Ti₁₆NiSi₃₁ (space group C2, No. 5), dilute Ni solute | r²SCAN (remark: with the Ni on Ti) | dopant solution energy 0.53 eV | dopant solution energy at the solubility limit 1.63 eV | volume change per dopant atom -5.4 Å^3 | solute-vacancy binding energy 0.71 eV
(112̄1) HfRhSn surface (space group P6̄2m, No. 189) | the study of adsorption in HSE06+D4 (starting from r²SCAN's structures) | HSE06+D4 adsorption energy of hydrogen -0.97 eV
TaNiB (space group P6̄2m, No. 189) | r²SCAN | theoretical density 12.73 g/cm3 | E_compound − E_competing phases 72 meV/atom | crystal binding energy relative to isolated atoms 6.87 eV/atom | DOS at the Fermi level 0.27 per eV per atom
FeRh₃O₈ (space group Immm, No. 71) | r²SCAN (remark: the magnetic order is undecided) | magnetic moment per atom 0.03 Bohr magnetons per atom
MgZr2Ga2 (space group P4/mbm) | r²SCAN | atomic volume 19.3 Å^3/atom
Cu₂GeTeSe₂ (space group Imm2, No. 44), neutral missing Se atom | r²SCAN | M_tot(with vacancy) − M_tot(pristine) 0.00 μB
CsAuI₂Br (space group I4/mmm, No. 139) | r²SCAN+rVV10 | compression modulus 18 GPa
Sr₂O(CN₂) (space group R3̄m, No. 166) | HSE06 | calculated bandgap 4.90 eV
MnIr₇ (space group Fm3̄m, No. 225) | r²SCAN | formation energy per atom -0.14 eV/atom
BeSO4 (space group I-4) | the study of doping limits (r²SCAN, against HSE06's band edges) | n-type doping limit (E_CBM − EF) 3.35 eV
(111̄) Ag₂HgSiTe₃Se surface (space group Cm, No. 8) | r²SCAN+rVV10 | surface energy σ 0.38 J/m2
Sn(CO₃)₂ (space group R3̄, No. 148) | HSE06 | calculated bandgap 5.07 eV
NiBi₂ (space group C2/m, No. 12) | r²SCAN+rVV10 | atomic volume 23.5 Å^3/atom
(100) BiPdS surface (space group P2₁3, No. 198) | RPBE (remark: on (100), next to Bi, Pd and S) | RPBE energy of O₂ fragments coadsorbed on neighboring sites -1.14 eV
Mg₁₈Zn₁₇SnSe₁₈S₁₈ (space group P3m1, No. 156) | HSEsol | atomic volume 22.7 Å^3/atom
Pd₅Te₇ (space group C2/m, No. 12) | r²SCAN+rVV10 | calculated bandgap 0.00 eV
K2MgNiF6 (space group P4/mmm) | r²SCAN+U | magnetic moment per atom 0.00 Bohr magnetons per atom
B33 ZrPd | r²SCAN | formation energy per atom -0.68 eV/atom; vs expt.: ZrPd (Cm): formation enthalpy -122.6 kJ/mol, or -0.6353 eV/atom (high-temperature mixing calorimetry at 1400 K)
Sc₂V₂O₇ (space group Fd3̄m, No. 227) | r²SCAN+U | calculated bandgap 0.62 eV
CoSi₄ (space group I4/mmm, No. 139), Be interstitial | r²SCAN | E_bind (single Be interstitial) -0.79 eV | relaxation volume Ω_rel of an interstitial beryllium atom 5.8 Å^3 | ΔM_tot of the cell on adding one Be atom 0.00 μB
Zn7Rh(O2)8 (space group P-1) | r²SCAN (remark: the magnetic order is undecided) | maximum on-site magnetic moment 0.65 μB | magnetisation μ0M 0.05 T | energy of the lowest non-ferromagnetic order relative to the ferromagnetic state 0.0 meV per magnetic atom
(114) La₃Pd₄Ge₄ surface (space group Immm, No. 71) | r²SCAN | surface energy σ 1.01 J/m2
wolframite-type ScNbO₄ (space group P2/c, No. 13) | r²SCAN | calculated bandgap 3.99 eV; vs expt.: optical gap 4.8 eV (from a fit with excitons, not a Tauc plot, at room temperature, by diffuse reflectance, on a powder)
Ti₄NiSi₄ (space group Pnma, No. 62) | r²SCAN | compression modulus 152 GPa
Ba₃Ir(CN)₃ (space group P6₃/m, No. 176) | r²SCAN | theoretical density 5.26 g/cm3 | E_compound − E_competing phases -126 meV/atom | crystal binding energy relative to isolated atoms 5.82 eV/atom
(321) Ta₃Co surface (space group Pm3̄n, No. 223) | r²SCAN | surface energy σ 2.86 J/m2
(112̄0) YInO₃ surface (space group P6₃cm, No. 185) | PET-MAD, on structures that it relaxed and DFT didn't (remark: on (11−20), O nearest to In, H to O) | H₂O dissociation barrier from the adsorbed state, with energies and relaxed structures from a machine-learned interatomic potential 0.29 eV | transition-state energy for H₂O dissociation (MLIP energies and geometries) -0.81 eV
Ba₂₄Mn₇AlO₄₀ (space group I4̄m2, No. 119) | r²SCAN+U (remark: the magnetic order is undecided) | magnetic moment per atom 0.06 Bohr magnetons per atom
Ag₂BeSiTe₄ (space group I4̄, No. 82) | the study of doping limits (r²SCAN+rVV10, against HSE06's band edges) | n-type doping limit (E_CBM − EF) 1.054 eV | p-type pinning energy relative to the VBM -0.15 eV
Y₅Hg₃ (space group P6₃/mcm, No. 193) | r²SCAN+rVV10 | elongation of the equilibrium crystal shape 1 | Wulff shape flatness 1.19 | area fraction of the dominant facet family in the Wulff shape 21 % | Wulff-shape surface energy Σγ_hkl A_hkl/ΣA_hkl 1.149 J/m2 | energy of formation for a particle 5 nanometres in size -0.212 eV/atom | Wulff crystal sphericity 0.98
CaYHfCu₄Ge₄ (space group Imm2, No. 44) | r²SCAN | compression modulus 107 GPa
CeMnGe (space group P4/nmm) | r²SCAN | modulus of rigidity (G) 46 GPa | elastic modulus (E) 111 GPa